{"formula": "ferroelectric TaLiO3", "case": "Be_Li, 1 in 8", "xc": "r2SCAN", "lattice constant a [Å]": 5.094, "lattice constant c [Å]": 13.90, "mean distance from the doped site to its 6 nearest neighbours [Å]": 2.231, "change in volume per atom [%]": -1.119}
{"formula": "Rh2CdO4", "sg": "I41/amd", "xc": "r2SCAN", "lattice constant a [Å]": 6.234, "lattice constant c [Å]": 8.813}
{"formula": "In2GaPAs2", "sg": "P1", "case": "S substituting for P, 1 in 6", "xc": "r2SCAN", "lattice constant a [Å]": 5.907, "lattice constant b [Å]": 7.226, "lattice constant c [Å]": 8.370, "mean distance from the doped site to its 4 nearest neighbours [Å]": 2.612, "change in volume per atom [%]": 1.029}
{"formula": "SrPbTi2O6", "sg": "C2/m", "xc": "HSE06", "lattice constant a [Å]": 17.39, "lattice constant b [Å]": 3.767, "lattice constant c [Å]": 12.31}
{"formula": "Sc4BiAs2", "sg": "P21/m", "case": "Sn substituting for Bi, 1 in 4", "xc": "r2SCAN", "lattice constant a [Å]": 3.964, "lattice constant b [Å]": 12.92, "lattice constant c [Å]": 6.600, "mean distance from the doped site to its 6 nearest neighbours [Å]": 2.997, "change in volume per atom [%]": -0.345}
{"formula": "YSc4Ir5", "sg": "P4/mmm", "xc": "r2SCAN", "lattice constant a [Å]": 3.176, "lattice constant c [Å]": 17.04}
{"formula": "TlNaO2", "sg": "I41/amd", "case": "Zn_Na, 1 in 8", "xc": "r2SCAN", "lattice constant a [Å]": 4.722, "lattice constant c [Å]": 9.545, "mean distance from the doped site to its 6 nearest neighbours [Å]": 2.265, "change in volume per atom [%]": -0.887}
{"formula": "ReCoBa2O6", "sg": "Fm-3m", "measured": "a = 8.078 Å", "xc": "r2SCAN", "remark": "not the ground state", "lattice constant a [Å]": 8.070}
{"formula": "black P", "sg": "Cmce", "measured": "a = 3.316, b = 10.484, c = 4.379 Å (orthorhombic black phosphorus (A17), Cmce setting, X-ray diffraction, on the paper's own axes)", "xc": "r2SCAN+D3(BJ)", "lattice constant a [Å]": 3.288, "lattice constant b [Å]": 10.60, "lattice constant c [Å]": 4.440}
{"formula": "PbSnBeSe3", "sg": "P21/m", "xc": "PBEsol", "lattice constant a [Å]": 8.841, "lattice constant b [Å]": 3.953, "lattice constant c [Å]": 8.993, "density [g/cm³]": 6.102, "mean distance to the nearest neighbour [Å]": 2.529, "β of the conventional cell [°]": 97.97}
{"formula": "InBaLiCl6", "sg": "P312", "xc": "r2SCAN", "lattice constant a [Å]": 6.632, "lattice constant c [Å]": 6.650}
{"formula": "Ru2Cl5I", "sg": "Amm2", "xc": "r2SCAN+rVV10", "lattice constant a [Å]": 5.662, "lattice constant b [Å]": 10.64, "lattice constant c [Å]": 6.428}
{"formula": "wurtzite CuH", "measured": "a = 2.89, c = 4.61 Å (wurtzite, X-ray and neutron diffraction)", "xc": "PBEsol", "lattice constant a [Å]": 2.830, "lattice constant c [Å]": 4.495}
{"formula": "orthorhombic SnS", "sg": "Pnma", "measured": "a = 11.4, b = 4.091, c = 4.21 Å (diffraction, on the paper's own axes)", "xc": "r2SCAN", "lattice constant a [Å]": 11.38, "lattice constant b [Å]": 3.956, "lattice constant c [Å]": 4.557}
{"formula": "Mo2Ti", "sg": "I4/mmm", "xc": "r2SCAN", "lattice constant a [Å]": 3.136, "lattice constant c [Å]": 9.571}
{"formula": "AlGa2InAs4", "sg": "Pm", "xc": "r2SCAN", "lattice constant a [Å]": 7.078, "lattice constant b [Å]": 4.085, "lattice constant c [Å]": 7.086}
{"formula": "MnAuZn6", "sg": "P4/mmm", "xc": "PBEsol", "lattice constant a [Å]": 3.923, "lattice constant c [Å]": 7.231}
{"formula": "L12 Pt3Co", "case": "Zr_Co, 1 in 8", "xc": "PBEsol", "lattice constant a [Å]": 3.855, "mean distance from the doped site to its 12 nearest neighbours [Å]": 2.767, "change in volume per atom [%]": 1.952}
{"formula": "Cu2SrO2", "sg": "I41/amd", "measured": "a = 5.48 Å (single crystal, X-ray diffraction)", "xc": "r2SCAN", "lattice constant a [Å]": 5.456, "lattice constant c [Å]": 9.843}
{"formula": "RuV8", "sg": "I4/mmm", "xc": "r2SCAN", "lattice constant a [Å]": 8.952, "lattice constant c [Å]": 2.964}
{"formula": "In3Ir", "sg": "P42/mnm", "case": "Ag_In (8-fold site), 1 in 24", "xc": "r2SCAN", "lattice constant a [Å]": 7.026, "lattice constant c [Å]": 7.274, "mean distance from the doped site to its 8 nearest neighbours [Å]": 2.923, "change in volume per atom [%]": -0.130}
{"formula": "BiAsSe3", "sg": "R3m", "case": "Si_As, 1 in 7", "xc": "r2SCAN+rVV10", "remark": "doubtful: the cells may differ in a second way, such as a distortion that only some of them made, so their differences needn't come from the stated change", "lattice constant a [Å]": 4.035, "lattice constant c [Å]": 28.85, "mean distance from the doped site to its 6 nearest neighbours [Å]": 2.732, "change in volume per atom [%]": 4.556}
{"formula": "YCuP", "sg": "I41md", "case": "Lu substituting for Y, 1 in 10", "xc": "r2SCAN", "lattice constant a [Å]": 3.916, "lattice constant c [Å]": 13.64, "mean distance from the doped site to its 12 nearest neighbours [Å]": 2.976, "change in volume per atom [%]": -0.539}
{"formula": "SnCoGe", "sg": "F-43m", "case": "As substituting for Ge, 1 in 8", "xc": "r2SCAN", "lattice constant a [Å]": 5.895, "mean distance from the doped site to its 4 nearest neighbours [Å]": 2.532, "change in volume per atom [%]": 0.231}
{"formula": "Cd4S3Se", "sg": "C2/m", "case": "Cl substituting for S (site 2 of 2), 1 in 12", "xc": "r2SCAN", "lattice constant a [Å]": 12.97, "lattice constant b [Å]": 3.912, "lattice constant c [Å]": 6.767, "mean distance from the doped site to its 6 nearest neighbours [Å]": 2.894, "change in volume per atom [%]": 0.856}
{"formula": "AlSb", "sg": "Pa-3", "xc": "r2SCAN", "lattice constant a [Å]": 7.566}
{"formula": "ferroelectric NbLiO3", "case": "Ir_Nb, 1 in 8", "xc": "r2SCAN", "lattice constant a [Å]": 5.124, "lattice constant c [Å]": 13.81, "mean distance from the doped site to its 6 nearest neighbours [Å]": 1.965, "change in volume per atom [%]": -1.043}
{"formula": "SnHfSrRaO6", "sg": "F-43m", "case": "La_Ra, 1 in 4", "xc": "r2SCAN", "remark": "doubtful: the cell's symmetry or starting geometry may have kept it from a lower structure", "lattice constant a [Å]": 8.288, "mean distance from the doped site to its 12 nearest neighbours [Å]": 2.824, "change in volume per atom [%]": 0.202}
{"formula": "Sn2AlLa9", "sg": "P4/mmm", "case": "In_Sn, 1 in 4", "xc": "r2SCAN", "lattice constant a [Å]": 5.031, "lattice constant c [Å]": 15.11, "mean distance from the doped site to its 12 nearest neighbours [Å]": 3.585, "change in volume per atom [%]": 0.267}
{"formula": "AlInPAs", "sg": "Pmn21", "xc": "r2SCAN", "lattice constant a [Å]": 4.094, "lattice constant b [Å]": 8.168, "lattice constant c [Å]": 5.787, "density [g/cm³]": 4.251, "mean distance to the nearest neighbour [Å]": 2.430, "shortest distance between two atoms [Å]": 2.356}
{"formula": "Nb6FeRh", "sg": "Pm-3", "case": "Pt substituting for Rh, 1 in 4", "xc": "r2SCAN", "lattice constant a [Å]": 5.107, "mean distance from the doped site to its 12 nearest neighbours [Å]": 2.873, "change in volume per atom [%]": 0.241}
{"formula": "Al2NiRu2Nb", "sg": "Amm2", "xc": "r2SCAN", "lattice constant a [Å]": 3.121, "lattice constant b [Å]": 4.198, "lattice constant c [Å]": 12.61, "density [g/cm³]": 8.196, "mean distance to the nearest neighbour [Å]": 2.578, "shortest distance between two atoms [Å]": 2.549}